DFT results

Calculations on InAuAg₃La [R3m] with r2SCAN+D3(BJ) (remark: doubtful: it includes the strain energy of another functional's geometry) yield an energy of mixing from LaAg4In and LaAu4In in the F-43m structure of -24.75 meV/atom.

Calculations on Ni3N [P6322] (+1.2% biaxial strain in the (10-10) plane) with PBEsol yield a density of states within about 0.2 eV of the Fermi level of 0.604 states/eV per atom, an energy relative to the unstrained cell of 2.652 meV/atom and a mean in-plane stress, positive in tension of 3.603 GPa.

With SCAN, we obtain for Li [Im-3m] a density of states within about 0.4 eV of the Fermi level of 0.455 states/eV per atom.

Calculations on PbCdTe₂ [R3̄m] with HSE06 yield a computed smallest direct gap of 1.423 eV.

With r2SCAN, we obtain for AlGa₂B₃N₂P₄ [Cm] (remark: without LO-TO splitting) a top optical phonon of 914 cm-1.

With PBEsol, we obtain for Cd₂AsI [I4̄2d] a volume of 32.9 Å³/atom.

With HSE06, we obtain for La4C3 [I-43d] a computed band gap of 0.75 eV.

With r2SCAN+D4, we obtain for Cs₆OTeS [P3m1] a highest zone-centre vibration of the computed cell of 232.6 cm⁻¹.

With rMS-RPBEl, we obtain for BiCa₂Sb₂ [Immm] (biaxially strained by +2.4% in the (100) plane) a density of states within about 0.2 eV of the Fermi level of 0.426 states/eV per atom, an energy relative to the unstrained cell of 6.153 meV/atom and a mean in-plane stress, positive in tension of 1.230 GPa.

Calculations on SbNbO₄ [P2₁/c] with DD-RSH-CAM yield a computed band gap of 4.06 eV. Measurements on SbNbO4 (Pna21) find a band gap of 3.1 eV (powder, diffuse reflectance).

With TM, we obtain for Cd₂MgS₃ [I4̄m2] a volume of 24.2 Å³/atom.

Calculations on In₂Na₂S₃Te [C2] with TASK yield a hole mass (harmonic mean over directions) of 0.861 m_e.